Calculated properties

crystal, symmetry, system, method, calculated energy band gap [eV], measured
B1 N2 Sc1, Pmm2, -, LAK, 0.59, -
magnesium zinc oxide (MgZn3O4), Pmm2, biaxially strained by -2% in the (001) plane, HSE06@PBE, 3.00, "Mg0.25Zn0.75O (alloy, wurtzite, P63mc): band gap = 3.8 eV (film, 300 K, optical absorption)"
lithium calcium gallium arsenide (LiCaGaAs2), P3m1, biaxially strained by -2.4% in the (0001) plane, LDA, 0.00, -
magnesium cadmium tin oxide (MgCdSn2O6), R3, -, PBE, 1.75, -
cadmium mercury sulfide (CdHgS2), P3m1, "P3m1 ordered phase, 50% dissimilar pairs", PBE, 0.27, -
TlGaS2, I4/mcm, -, HSE06@PBE, 1.24, TlGaS2 (C2/c): band gap = 2.45 eV (direct)
YPd3Ge, P4mm, "+3% biaxial strain in the (001) plane, other dimensions held", PBEsol, 0.00, -
HZO (HfZrO4), I41/a, "ε_[001] = -1.2%, uniaxial", WC, 4.06, -
zirconium niobium nitride (Zr2NbN3), Cmcm, -, PBEsol, 0.00, -
copper indium gallium oxide (Cu2InGaO4), P-6m2, "ε_[0001] = -0.75%, uniaxial", PBEsol, 0.33, -
indium aluminum oxide (InAlO3), R3c, "+4.5% (0001) biaxial strain, out-of-plane dimension fixed", PBE0@PBE, 3.87, -
TaMnPb2Si2, C2/m, -, revPBE, 0.00, -
Cl1 Cs3 I3 Rb1, R-3m, biaxially strained by +1% in the (10-10) plane, HSE06@PBE, 4.68, -
strontium hafnium manganese oxide (Sr2HfMnO6), P4/mmm, same cell size and shape as Sr2TiMnO6, PBEsol, 0.00, -
Co1 Ge1 Pt1 Si1, Pm, "+3% (100) biaxial strain, out-of-plane dimension fixed", PBEsol, 0.00, -
Hf3 S1 Se5, -, 2D slab, HSE06@PBE, 1.55, -
Sb1 Te1, P63/mmc, initially wurtzite, HSE06, 0.00, -
sodium cobalt iron oxide (Na2CoFeO4), P-3m1, -, r2SCAN, 0.00, -
Ge3 Hf1 O8, C2/m, -, HSE06@PBE, 3.85, -
chalcopyrite copper gallium sulfide, I-42d, biaxially strained by +2.4% in the (100) plane, TPSS, 0.89, "unstrained CuGaS2 (chalcopyrite, I-42d): band gap = 2.4 eV (300 K)"
Au-Pd-Sn compound Au2PdSn, Fm-3m, -, PBEsol, 0.00, -
hafnium zirconium selenide (HfZr3Se8), P-43m, -, HSE06@PBE, 1.50, -
barium hafnium titanium oxide (Ba3HfTi2O9), Pmm2, biaxially strained by +1.2% in the (100) plane, PBE, 2.12, -
Al4 As3 P1, Pmm2, biaxially strained by -0.8% in the (001) plane, r2SCANh, 2.06, -
gallium antimonide-I, -, -, r2SCAN, 0.39, band gap = 0.7 eV (sphalerite)
Bi1 Ca1 Mg2 P1, P3m1, -, HSE06, 1.19, -
Sn3SiO8, C2/m, +0.5% biaxial strain in the (001) plane, LAK, 2.41, -
double perovskite Sr2NiTeO6, C2/m, same cell size and shape as Sr2ZnTeO6, PBE, 0.55, "Sr2NiTeO6 (C2/m): optical gap = 3.71 eV (from a Tauc plot for direct transitions, at 298 K, by diffuse reflectance, on a powder)"
F2 H1 In1, P4/mmm, -, PBE, 0.97, -
Ge1 Hf1 O7 Y2, Cm, P = 7.5 GPa, r2SCANh, 3.80, -
BiNbSe4, -, "sheet, +0.75% uniaxial strain in its plane, at right angles to a shortest lattice vector", PBE, 0.00, -
silver chromium zirconium selenide (AgCrZrSe4), P2/m, -, r2SCAN, 0.38, -